First-principles data

## ScYAl2N4 (space group P2/m)
DFT (PBEsol) results
volume: 10.5 Å³/atom

## TlPbRbBr₆ (space group P312), +1.5% biaxial strain in the (11-20) plane
DFT (PBEsol) results
volume: 40.0 Å³/atom

## 8H-SiC (space group P63mc)
MACE-MPA-0 (machine-learned potential) results
volume: 10.6 Å³/atom
experimental value: volume = 10.34 Å³/atom (8-layer polytype, diffraction)

## Rb₃CsN₆I₂ (space group P4)
HSE06 hybrid DFT results
volume: 28.4 Å³/atom